DFT results

According to r2SCAN, Ca2I6Sr in P-31m, No. 162 has an ε_elec from r2SCAN of 3.50.
According to r2SCAN, O3-NaO2Sc has an ε_elec from r2SCAN of 3.56.
At the r2SCAN level, rock-salt INa shows an ε_elec from r2SCAN of 3.16. In experiments on INa (Fm-3m), the electronic permittivity is 3.01 (290 K).
According to r2SCAN, TeO2 in P212121 has an ε_elec from r2SCAN of 4.79. Measurements on TeO2 (alpha, tetragonal paratellurite, P41212) find an electronic permittivity of 5.38 (single crystal, along c, 300 K, FT-IR reflectance).
According to r2SCAN, Cu3PSSe3 in Pmn21, No. 31 has an ε_elec from r2SCAN of 10.91.
According to r2SCAN, Br4PoZn3 in P1, No. 1 has an ε_elec from r2SCAN of 4.35.
At the r2SCAN level, Pb2La2O7 in Fd-3m shows an ε_elec from r2SCAN of 5.15.
According to r2SCAN, CdGeO3 ilmenite in R-3, No. 148 has an ε_elec from r2SCAN of 4.21.
At the r2SCAN level, As2CdSi in Pna21, No. 33 shows an ε_elec from r2SCAN of 10.95. As measured, As2CdSi (I-42d) has an electronic permittivity of 11.6 (in the basal plane).
At the r2SCAN level, CCuNaO3 in P21/m, No. 11 shows an ε_elec from r2SCAN of 3.53.
According to r2SCAN, Na2Se4SiTl2 in C2/c, No. 15 has an ε_elec from r2SCAN of 5.87.
At the r2SCAN level, CuI7 in P1 shows an ε_elec from r2SCAN of 11.06.